{"formula": "Ba₂LaN₂", "sg": "C2/m, monoclinic", "xc": "rev-vdW-DF2", "volume per atom [Å³/atom]": 26.8}
{"formula": "Cs₂MgSn", "sg": "Cmcm, orthorhombic", "xc": "PBEsol+D3", "volume per atom [Å³/atom]": 44.2}
{"formula": "La₃Ni₄Ga₂", "sg": "C2/m, monoclinic", "experimental value": "volume 19.89 Å³/atom (diffraction)", "xc": "DFT (r2SCAN)", "volume per atom [Å³/atom]": 19.5}
{"formula": "Pd₃Pt₃AlIn", "sg": "C2/m, monoclinic", "xc": "SevenNet-0 (machine-learned potential)", "volume per atom [Å³/atom]": 15.9}
{"formula": "TaRuCu₃Pt", "sg": "R3m, rhombohedral", "xc": "MACE-MPA-0 (machine-learned potential)", "volume per atom [Å³/atom]": 13.6}
{"formula": "LaZnGa₃", "sg": "P2₁/m, monoclinic", "xc": "DFT-PBEsol", "volume per atom [Å³/atom]": 19.2}
{"formula": "CaIn2Bi2", "sg": "P63/mmc", "xc": "DFT (r2SCAN)", "volume per atom [Å³/atom]": 34.4}
{"formula": "Pt12Si3Ge", "sg": "P-42m", "xc": "PET-OMat-S (machine-learned potential)", "volume per atom [Å³/atom]": 15.2}
{"formula": "KFeCl₄", "sg": "P2₁/c, monoclinic", "experimental value": "KFeCl4 (P21): volume 29.37 Å³/atom (293 K, diffraction)", "xc": "DFT (r2SCAN)", "volume per atom [Å³/atom]": 29.4}
{"formula": "Nb₄CrFeB₄", "sg": "P4/m, tetragonal", "xc": "OFR2", "volume per atom [Å³/atom]": 11.3}
{"formula": "Nb₅O₂", "sg": "I4/mmm, tetragonal", "xc": "HSE06+D3(BJ)", "volume per atom [Å³/atom]": 13.3}
{"formula": "Pb₄Sn₄S₄Te₃Se", "sg": "Cm, monoclinic", "xc": "N12", "remark": "doubtful: the cells may differ in a second way, such as a distortion that only some of them made, so their differences needn't come from the stated change", "volume per atom [Å³/atom]": 28.8}
{"formula": "Cd4Sn2Se3S5", "sg": "Pm", "xc": "PET-MAD-S 1.6 (machine-learned potential)", "volume per atom [Å³/atom]": 27.9}
{"formula": "Ba₄AuAg₂", "sg": "C2/m, monoclinic", "xc": "DFT-PBEsol", "volume per atom [Å³/atom]": 39.0}
{"formula": "V₂TaNb₂C₅", "sg": "C2/m, monoclinic", "xc": "r²SCAN+rVV10", "volume per atom [Å³/atom]": 10.4}
{"formula": "PdZnIn4", "sg": "P4/mmm", "xc": "DFT-PBEsol", "volume per atom [Å³/atom]": 22.0}
{"formula": "Ta₂NiS₄", "sg": "P-3m1, trigonal", "xc": "DFT (LDA)", "remark": "doubtful", "volume per atom [Å³/atom]": 15.6}
{"formula": "Hg₃Cd₃Se₂Te₄", "sg": "Pmm2, orthorhombic", "xc": "DFT-PBEsol", "volume per atom [Å³/atom]": 32.4}
{"formula": "Fe2Pt", "sg": "I41/amd", "xc": "DFT (r2SCAN)", "volume per atom [Å³/atom]": 13.4}
{"formula": "IrSn4", "sg": "P4/nbm", "experimental value": "IrSn4 (I41/acd): volume 22.66 Å³/atom (diffraction)", "xc": "vdW-DF2", "volume per atom [Å³/atom]": 27.6}
{"formula": "ZnHfO₃", "sg": "R-3, rhombohedral", "xc": "DFT-PBEsol", "volume per atom [Å³/atom]": 11.4}
{"formula": "D024 ZrPd3", "sg": "P63/mmc", "experimental value": "volume 15.74 Å³/atom (diffraction)", "xc": "hybrid DFT (HSE06)", "volume per atom [Å³/atom]": 15.9}
{"formula": "GaAs", "sg": "P4₂/mnm, tetragonal", "experimental value": "GaAs (F-43m): volume 22.59 Å³/atom (diffraction)", "xc": "DFT (LDA)", "volume per atom [Å³/atom]": 23.6}
{"formula": "Mg6S4TeSe", "sg": "P1", "xc": "hybrid DFT (HSE06)", "volume per atom [Å³/atom]": 24.8}